Calculated properties

## B2Ni13Y3 in P6/mmm, (0001) biaxial strain, ε = +1.5%
DFT (PBE) results
magnetic moment: 0.07 μB per atom
measured: unstrained B2Ni13Y3 (phase not stated): saturation moment per atom = 0.0139 μB (5 K, in 5 T, weak ferromagnetism)

## S2Se2SnTi in P3m1
DFT-LDA results
density of states at the Fermi level: 0.630 states/eV per atom

## CdS2TeZn2 in Imm2
DFT (PBE) results
density: 4.824 g/cm³
mean distance to the nearest neighbour: 2.471 Å
lattice constant a: 4.098 Å
lattice constant b: 4.158 Å
lattice constant c: 17.57 Å
mean distance from the Cd site to its 4 nearest neighbours: 2.686 Å

## L12 Mg3Sn
r2SCAN meta-GGA results
remark: doubtful
mean Fermi velocity: 9.831 10⁵ m/s

## AsPb2SbTe5 in P3m1
rev-vdW-DF2 results
calculated band gap: 0.25 eV

## C (carbon) in Fd-3m
r2SCAN meta-GGA results
remark: without LO-TO splitting
highest zone-center phonon: 1323 cm⁻¹
measured: highest zone-centre phonon = 1331 cm⁻¹ (diamond, Raman)

## ilmenite-type MgGeO3 in R-3
r2SCAN meta-GGA results
volume: 9.7 Å³ per atom
measured: volume = 9.67 Å³/atom (diffraction)

## NaNbO3 in P4/mbm, at 8 GPa
r2SCAN+SOC results
calculated band gap: 2.23 eV
measured: NaNbO3 (Pbcm) at ambient pressure: band gap = 3.78 eV (295 K, spectroscopic ellipsometry)

## Mn4NiSb2 in I4/mcm
DFT (PBE) results
magnetic moment: 1.97 μB per atom

## C2N3Nb3Zr2 in Cm, +3% [100] uniaxial strain
DFT (PBEsol) results
longest distance from C to its first shell of neighbours: 2.287 Å
mean transverse strain: -0.823 %

## PbP, sheet
LAK results
calculated band gap: 0.89 eV

## Hf4Se5Te3 in Cm, ordered Cm structure with 46% unlike-atom pairs
RPBE results
remark: doubtful: it includes the strain energy of another functional's geometry
energy relative to the Cm order with 33% unlike pairs: -7.236 meV/atom

## C2NbTa in P4/mmm
DFT (PBEsol) results
lattice constant a: 3.148 Å
lattice constant c: 4.434 Å
density: 11.26 g/cm³
mean distance to the nearest neighbour: 2.217 Å

## AlAs2B in C2/m, at the lattice parameters of AlBSb2
rev-vdW-DF2 results
mean distance to the nearest neighbour: 2.173 Å
mean distance from the As site to its first shell of neighbours: 2.157 Å

## In4N8Sc3Y in P3m1, (11-20) biaxial strain, ε = -3%
DFT (PBEsol) results
electron effective mass: 0.19 electron masses

## As3LaO9 in C2221
r2SCAN meta-GGA results
hole mass (harmonic mean over directions): 2.551 m_e